PET-OMat-S+D3(BJ) (machine-learned potential) run on WSeTe (space group P-6m2), +3% biaxial strain in the (0001) plane finished: average volume per atom = 23 Å^3/atom
PBE+D3(BJ) run on Sb2S3 (space group Pnma) finished: lowest q = 0 optical phonon frequency ν_opt (minus sign if imaginary) = 25.62 1/cm
PET-OMat-S (machine-learned potential) run on ordered Ge1.5Sn1.5N4 (space group P-6) finished: c44 = 43.37 GPa, polycrystalline Poisson's ratio ν (Hill average) = 0.269, empirically estimated Vickers hardness = 7.661 GPa, polycrystalline longitudinal sound velocity = 5.380 km s⁻¹, shear sound speed (polycrystalline) = 3.023 km s⁻¹, elastic-constant Debye temperature T_D = 409.2 K
rev-vdW-DF2 run on Sc2Ge2Te5 (space group P-3m1) (remark: doubtful) finished: hole effective mass m_h* harmonically averaged over directions = 0.643 m₀
rSCAN run on TiVFe2 (space group P4/mmm) (remark: doubtful: it includes the strain energy of another functional's geometry) finished: formation energy from the elements = -0.1 eV/atom
PBE+D3(BJ) run on W3MoS2Se6 (space group P3m1), +1.6% biaxial strain in the (0001) plane, other dimensions held finished: calculated E_g = 0.3 eV
DFT-LDA run on CaCuOSe (space group Pmmm) (remark: doubtful) finished: mean density of states in a window of roughly ±0.2 eV centred on E_F = 0.298 states/eV per atom
SCAN run on Ni4Sb3S5 (space group R3) finished: calculated E_g = 0.0 eV
GW (G0W0@PBE) run on zincblende ZnS finished: calculated lowest direct bandgap = 3.365 eV; vs expt.: band gap 3.7 eV (zinc blende)
PBE+D3(BJ) run on WSe3 (space group P-421m), +1.6% biaxial strain in the (001) plane finished: strain perpendicular to the (001) plane = -0.594 %
DFT (PBEsol) run on Pr2NiTiO6 (space group Fm-3m), at 8 GPa finished: unit-cell edge length a = 7.569 Å, mass per unit volume = 7.420 g/cm^3, mean NN distance = 2.047 Å, shortest Ni nearest-neighbour distance = 1.895 Å, maximum first-shell bond length around nickel = 1.895 Å, volumetric change = -3.090 %
HSE06 hybrid DFT run on SnHfS2Se2, sheet finished: calculated E_g = 0.5 eV
MACE-MPA-0 (machine-learned potential) run on KNbO2S (space group P4mm) finished: c44 = 26.00 GPa, polycrystalline Poisson's ratio ν (Hill average) = 0.287, polycrystalline longitudinal sound velocity = 5.629 km s⁻¹, shear sound speed (polycrystalline) = 3.076 km s⁻¹, elastic-constant Debye temperature T_D = 379.2 K
DFT (PBEsol) run on PbBi2RuO6 (space group Pmm2), at 4 GPa finished: mean density of states in a window of roughly ±0.2 eV centred on E_F = 0.312 states/eV per atom
PBE+U run on Sr2NiTeO6 (space group I4/m) finished: average volume per atom = 13 Å^3/atom; vs expt.: Sr2NiTeO6 (C2/m): volume 12.34 Å³/atom (diffraction)
AM05 run on GaY3N4 (space group P-43m) finished: hole effective mass m_h* harmonically averaged over directions = 1.425 m₀